formula	space group	case	method	remark	bulk modulus B [GPa]	lab value
Mg₈Se₂Te₃S₃	Pm	-	MACE-MPA-0 (machine-learned potential)	-	46	-
ScGaN₂	P3m1	-	MACE-MPA-0 (machine-learned potential)	-	105	-
In₃Ga₂AlP₆	P3m1	-	GFN1-xTB (tight binding)	-	70	-
Al₄P₂NSb	Pmm2	-	PET-OMAD-S (machine-learned potential)	-	85	-
Hf3MoC4	Pm-3m	-	DFT-PBEsol	-	278	-
TiAs	Fm-3m	-	PET-MAD-S 1.6 (machine-learned potential)	-	110	-
SnGeC₁₄	Amm2	-	GFN1-xTB (tight binding)	-	374	-
FeMnB	Ima2	-	PET-OMat-S (machine-learned potential)	-	166	-
yttrium trialuminide (YAl₃)	Pm-3m	at the lattice parameters of YPt₃	SevenNet-0 (machine-learned potential)	-	120	-
Ga2Al3As4P	R3m	-	GFN1-xTB (tight binding)	-	64	-
Ti3Mo3C4Si2	P3m1	-	SevenNet-l3i5 (machine-learned potential)	-	214	-
CsNa₄	Immm	-	DFT (LDA)	-	6	-
TiAgAl₂	P4/mmm	-	EAM (force field)	doubtful: it relaxed to a cell whose proportions differ from the given one's by over 8%	83	-
rock-salt tin selenide	Fm-3m	-	DFT-r2SCAN	-	54	SnSe (GeS-type orthorhombic (Phase I), Pnma): bulk modulus = 39.8 GPa (powder, 300 K, EOS fit to synchrotron XRD P-V data)
Ge₂PbC₃	P3m1	-	MACE-MPA-0 (machine-learned potential)	doubtful: it relaxed to a cell whose proportions differ from the given one's by over 8%	80	-
AuBiPI	R3m	-	PET-OMat-S (machine-learned potential)	doubtful: it relaxed to a cell whose proportions differ from the given one's by over 8%	20	-
aluminum niobate (AlNbO₄)	P2₁/c	-	SevenNet-0 (machine-learned potential)	-	253	-
hexagonal graphite (carbon)	-	-	GFN1-xTB (tight binding)	-	181	bulk modulus = 33.8 GPa (graphite, high-pressure compression)
In₂GaYN₄	Pm	-	MACE-MPA-0 (machine-learned potential)	-	107	-
HgZn3S2Se2	Pmm2	-	PET-MAD-S 1.6+D3(BJ) (machine-learned potential)	-	66	-
ZnSc2O4	Fd-3m	-	SevenNet-0 (machine-learned potential)	-	144	-
TiSiC₂	P-4m2	-	DFT-PBE	-	184	-
Sc2AlN3	P-3m1	-	DFT-r2SCAN	-	228	-
rutile-type silica	-	-	DFT-PBEsol	-	291	bulk modulus = 316 GPa (stishovite (rutile structure), 298 K, adiabatic)